Computed values

| crystal | space group | case | functional | calculated min. direct gap [eV] | measured |
|---|---|---|---|---|---|
| beta-HGaO₂ | - | - | WC | 3.428 | HGaO2 (Pnma): band gap = 4.9 eV (nanostructure, UV-vis absorption) |
| Ge₅Si₇ | P3m1, trigonal | - | DFT-PBE | 0.341 | - |
| La₂PbSnO₆ | R3̄, rhombohedral | keeping the La₂PbTiO₆ lattice | PBE+U | 2.747 | - |
| GaP | - | keeping the AlP lattice | PBE0 | 3.074 | unstrained GaP (F-43m): smallest direct gap = 2.88 eV (0 K, optical absorption) |
| Ga2AlPAs2 | P3m1 | -1.5% biaxial strain in the (11-20) plane | AM05 | 1.110 | - |
| ordered GeS₁.₅Se₀.₅ | - | 2D sheet | PW91 | 0.284 | - |
| ordered Si₀.₅Sn₀.₅ | P6₃mc, hexagonal | under an applied pressure of 4 GPa | DFT-PBEsol | 0.464 | - |
| alpha-BeCl₂ | - | - | DFT-PBEsol | 6.602 | - |